r²SCAN+rVV10 predicts that AsAuC$_2$Ti$_4$ (space group P$\bar{6}$m2) has an electronic DOS in a window of about ±0.2 eV centered on the Fermi energy of 0.669 states/eV per atom.

MS1 predicts that GaHg$_2$NaS$_4$ (space group I$\bar{4}$2m) has a computed E$_{gap}$ of 1.08 eV.

hybrid DFT (HSE06) predicts that NbTaZr (space group P3m1) (remark: doubtful: it includes the strain energy of another functional's geometry) has an E$_{form}$ of 0.12 eV/atom.

EV93 predicts that tetragonal tungsten trioxide (space group P4/ncc) (+1.5% uniaxial deformation along [110]) has a computed E$_{gap}$ of 1.13 eV. In experiments on unstrained WO3 (phase not stated), the band gap is 2.7 eV (indirect, approximate).

DFT (r2SCAN) gives Al$_3$InN$_4$ (space group R3m) a lowest optical-branch frequency at the BZ center (negative for an imaginary mode) of 94.04 cm⁻¹, an average ε$_∞$ of 4.936 and a direction-averaged n(0) of 2.222.

HSEsol predicts that Br$_2$PtSe (space group P2$_1$/m) has a computed lowest direct band-gap energy E$_{dir}$ of 2.079 eV.

DFT (PBEsol) predicts that Sn3CdZn2O6 (space group P3m1) (remark: doubtful) has a mean nearest-neighbor separation of 2.092 Å, a unit cell dimension c of 19.57 Å and an average of the 4 shortest interatomic distances from the Sn site of 2.332 Å.

DFT (r2SCAN) gives wurtzite indium phosphide (space group P6$_3$mc) (-2.4% (11$\bar{2}$0) biaxial strain) an atomic volume of 25.0 Å3/atom. Measurements on unstrained InP (F-43m) find a volume of 25.27 Å³/atom (diffraction).

HSE12s gives AlO$_6$RuSr$_2$ (space group Fm$\bar{3}$m) (+1.5% (001) biaxial strain) (remark: not the ground state) a magnetization M of 0.30 μ_B/atom.

PET-MAD-S 1.6 (machine-learned potential) predicts that Li$_2$Na$_2$P$_2$Sr (space group R$\bar{3}$m) has an atomic volume of 20.9 Å3/atom.

DFT (PBEsol) gives PdZn$_2$ (space group Fm$\bar{3}$m) an electronic DOS in a window of about ±0.2 eV centered on the Fermi energy of 0.314 states/eV per atom and a mean magnitude of the group velocity on the Fermi surface of 10.80 10⁵ m/s.

MACE-MPA-0 (machine-learned potential) predicts that Al$_3$NiY$_3$Zn$_2$ (space group P$\bar{6}$2m) has a Voigt–Reuss–Hill shear modulus of 42.59 GPa, a Young's modulus E in the Hill approximation of 105.7 GPa, a stiffness matrix element C11 of 112.5 GPa, a stiffness matrix element C12 of 35.35 GPa, a stiffness matrix element C13 of 51.58 GPa and a stiffness matrix element C33 of 111.2 GPa.

r²SCAN+D3(BJ)-ATM predicts that Na6AsPS8 (space group Pm) (remark: doubtful) has a harmonic mean of the directional hole effective masses of 4.836 mₑ.

vdW-DF2 gives CaCdMg$_2$O$_4$ (space group Cmmm) an atomic volume of 12.7 Å3/atom.

hybrid DFT (HSE06) gives ORb$_2$Se$_2$Zn$_2$ (space group C2/m) (-1% uniaxial deformation along [100]) a computed E$_{gap}$ of 3.08 eV.

optB88-vdW gives Ba$_3$S$_2$Se$_4$Sr$_3$ (space group C2) an atomic volume of 32.3 Å3/atom.

TPSSh predicts that Cd$_3$Hg$_2$MgTe$_6$ (space group P3m1) (+3.6% uniaxial deformation along [1$\bar{1}$00]) has a computed E$_{gap}$ of 0.70 eV.

DFT (PBEsol) predicts that Ba2SrSc (space group P4mm) has an electronic DOS in a window of about ±0.2 eV centered on the Fermi energy of 1.428 states/eV per atom, a mean magnitude of the group velocity on the Fermi surface of 2.024 10⁵ m/s, a Voigt–Reuss–Hill shear modulus of 9.18 GPa, a Young's modulus E in the Hill approximation of 22.53 GPa, a stiffness matrix element C11 of 25.69 GPa and a stiffness matrix element C12 of 5.85 GPa.

MN12-L gives CaMgS2 (space group P4/mmm) a CBM effective mass of 0.43 mₑ.

DFT (r2SCAN) predicts that AlAs$_6$In$_5$ (space group Pmm2) has an atomic volume of 27.4 Å3/atom.

DFT (r2SCAN) gives Na2TeO3 (space group P321) a harmonic mean of the directional hole effective masses of 4.531 mₑ.

hybrid DFT (HSE06) gives Cu4Zn2Sn2Se7S (space group P1) (at 3 GPa) a computed E$_{gap}$ of 0.86 eV.

DFT (PBEsol) predicts that Pd2In2Sn (space group P-3m1) has an atomic volume of 19.9 Å3/atom.

SCAN gives Hg$_2$MgO$_4$Zn (space group Cm) (remark: doubtful: it includes the strain energy of another functional's geometry) an E$_{form}$ of -1.24 eV/atom.

DFT (r2SCAN) predicts that Cu$_3$TaZn$_2$ (space group P4/mmm) has an electron-phonon resistivity at 300 K of 9.9 μΩ-cm.

hybrid DFT (HSE06) gives Li$_4$Sb$_2$Sr (space group R$\bar{3}$m) an atomic volume of 23.0 Å3/atom.

DFT (r2SCAN) predicts that CdMgSe$_2$ (space group P$\bar{4}$m2) (constrained to the MgCdS$_2$ lattice) has an average ε$_∞$ of 5.201, a direction-averaged n(0) of 2.281 and a linear birefringence (e-ray index minus o-ray index) of -0.014.

r²SCAN+D3(BJ) gives I$_2$Mg$_2$Se (space group P$\bar{3}$m1) an atomic volume of 28.0 Å3/atom.

DFT (LDA) predicts that CrB-type calcium monosilicide (space group Cmcm) has an atomic volume of 22.3 Å3/atom. Experiment gives CaSi (Cmcm) a volume of 24.22 Å³/atom (diffraction).

DFT (PBEsol) gives Si$_2$Ta$_2$Ti (space group P4/mbm) a stiffness matrix element C33 of 335.1 GPa, a stiffness matrix element C44 of 158.5 GPa, an isotropic Poisson ratio (VRH) of 0.228, a v$_L$ (polycrystal) of 6.153 km/s, a transverse sound velocity v$_t$ of the polycrystalline aggregate of 3.653 km/s and a Θ$_D$ (elastic) of 486.6 K.

HSE06+D3(BJ) gives ordered TiS0.5Se0.5Te (space group No. 6) an E$_{form}$ of -1.14 eV/atom.

DFT (PBEsol) predicts that LaO$_{10}$Pd$_4$Y$_3$ (space group Pm) (+2.4% (001) biaxial strain) has a lowest optical-branch frequency at the BZ center (negative for an imaginary mode) of 84.15 cm⁻¹.